First-principles data

At the PBE+U level, SrTlNiF6 (#163) shows a maximum site-projected spin moment of 1.850 Bohr magnetons.

At the GGA-PBEsol level, LiFeAs2O7 (#5) shows a maximum site-projected spin moment of 3.998 Bohr magnetons. When it is measured, the ordered moment is 4.28 μB (for Fe, incommensurate spiral structure, neutron powder diffraction).

According to r²SCAN, CaCuFeF7 (#15) has a maximum site-projected spin moment of 4.260 Bohr magnetons.

According to RPBE, Ba2MnMoO6 (#139) (remark: not the ground state) has a maximum site-projected spin moment of 4.112 Bohr magnetons. Experimentally, Ba2MnMoO6 (Fm-3m) has an ordered moment of 3.87 μB (for Mn, 1.5 K, neutron powder diffraction).

According to GGA-PBEsol, wolframite NiWO4 (under uniaxial strain of +1% in the [100] direction) (remark: not the ground state) has a maximum site-projected spin moment of 1.501 Bohr magnetons, an E_strain of 0.490 meV/atom and a uniaxial tensile stress (negative in compression) of 1.532 GPa. In the lab, NiWO4 (P2/c) shows an ordered moment of 2.25 μB (for Ni, by neutron diffraction, on a single crystal).

At the PBE+U level, Li2CdVF7 (#74) shows a maximum site-projected spin moment of 1.890 Bohr magnetons.

At the GGA-PBE level, LaCeBr6 (#174) (under uniaxial strain of -1% in the [11-20] direction) shows a maximum site-projected spin moment of 0.957 Bohr magnetons, an E_strain of 0.281 meV/atom and a uniaxial tensile stress (negative in compression) of -0.211 GPa.

At the LDA+U level, LiCoPO4 (#82) shows a maximum site-projected spin moment of 2.473 Bohr magnetons. Experimentally, LiCoPO4 (olivine, Pnma) has an ordered moment of 3.35 μB (for Co).

According to r²SCAN, CsNiCl3 (#194) (under uniaxial strain of +2.4% in the [0001] direction) has a maximum site-projected spin moment of 1.582 Bohr magnetons, an E_strain of 2.450 meV/atom and a uniaxial tensile stress (negative in compression) of 1.376 GPa. As measured, unstrained CsNiCl3 (hexagonal, P63/mmc) has an ordered moment of 1 μB (for Ni, 1.6 K).

At the PBE+U level, RbCoRhF6 (#74) shows a maximum site-projected spin moment of 2.780 Bohr magnetons.

At the WC level, MnAl (#221) shows a maximum site-projected spin moment of 1.819 Bohr magnetons. As measured, MnAl (τ, P4/mmm) has an ordered moment of 1.94 μB (for Mn).

According to PBE+U, perovskite GdNiO3 (#62) has a maximum site-projected spin moment of 6.850 Bohr magnetons.

At the GGA-PBEsol level, FeSbS4 (#65) shows a maximum site-projected spin moment of 1.960 Bohr magnetons.

At the GGA-PBE level, NiAs-type MnSe shows a maximum site-projected spin moment of 4.053 Bohr magnetons.

At the GGA-PBE level, Li2MnAg2Ge3 (#224) shows a maximum site-projected spin moment of 3.980 Bohr magnetons.

At the LDA level, a two-dimensional structure of CeTe3 (biaxial in-plane strain ε = -1%) shows a maximum site-projected spin moment of 0.658 Bohr magnetons, an E_strain of 3.441 meV/atom and a mean normal membrane stress (tension positive) of -2.257 N/m.

According to optB86b-vdW, tetragonal PbVO3 (antiferromagnetic order between adjacent (100) planes) has a maximum site-projected spin moment of 0.878 Bohr magnetons.

At the GGA-PBE level, yavapaiite-type BaMoP2O8 (biaxial ε_∥ = -0.8%, (001) plane) (remark: doubtful: differences from other cells or methods may come from unequal k-meshes, smearings or other settings) shows a maximum site-projected spin moment of 1.567 Bohr magnetons. Measurements on unstrained BaMoP2O8 (monoclinic yavapaiite-type, C2/m) find an ordered moment of 1.42 μB (for Mo, 1.5 K, neutron powder diffraction).

At the HSE06 level, Cr2TiS4 (#12) (under uniaxial strain of -1% in the [001] direction) shows a maximum site-projected spin moment of 2.759 Bohr magnetons.

At the GGA-PBE level, Ca5Ni9As7 (#174) shows a maximum site-projected spin moment of 0.000 Bohr magnetons.

At the GGA-PBE level, Cr12Fe11C6 (Fm-3m) shows a maximum site-projected spin moment of 2.330 Bohr magnetons.

At the RPBE+U level, CoRh2O4 (#227) (4 GPa) shows a maximum site-projected spin moment of 2.731 Bohr magnetons. In the lab, CoRh2O4 (cubic spinel, Fd-3m) at ambient pressure shows an ordered moment of 3.11 μB (for Co, 4 K, neutron powder diffraction).

At the r²SCAN level, CdCoO2 (#160) (remark: not the ground state) shows a maximum site-projected spin moment of 2.643 Bohr magnetons.

According to PBE+U, Ag2CoF5 (#15) has a maximum site-projected spin moment of 3.190 Bohr magnetons.

At the GGA-PBE level, Ca3Ni4Ga4 (#217) shows a maximum site-projected spin moment of 0.000 Bohr magnetons.

At the LDA level, CoSbO4 (#119) (remark: doubtful) shows a maximum site-projected spin moment of 0.564 Bohr magnetons.

At the GGA-PBE level, Fe2Co2PtNi (#99) (under biaxial strain of +3.6% in the (001) plane, other dimensions fixed) shows a maximum site-projected spin moment of 2.884 Bohr magnetons and an average of the two in-plane principal stresses (tension taken as positive) of 12.46 GPa.

At the r²SCAN level, BaNi2Cr2O8 (#1) shows a maximum site-projected spin moment of 1.630 Bohr magnetons.

At the PBE+D3(BJ) level, CdSn3Cu2O6 (#99) (biaxial ε_∥ = -1.5%, (001) plane) (remark: doubtful) shows a maximum site-projected spin moment of 0.129 Bohr magnetons.

According to GGA-PBEsol, Mg3MnO4 (#221) (biaxial ε_∥ = -1%, (001) plane) has a maximum site-projected spin moment of 4.234 Bohr magnetons, an E_strain of 1.973 meV/atom and an average of the two in-plane principal stresses (tension taken as positive) of -3.091 GPa.

At the GGA-PBEsol level, CrN (#139) (ε = +2% along [001], all other strain components zero) shows a maximum site-projected spin moment of 2.194 Bohr magnetons, an E_strain of 5.961 meV/atom and a uniaxial tensile stress (negative in compression) of 11.33 GPa. Measurements on unstrained CrN (NaCl type) find an ordered moment of 2.4 μB (for Cr, low temperature, neutron diffraction).

According to PBE+U, RuFeP6O18 (P-1) has a maximum site-projected spin moment of 4.390 Bohr magnetons.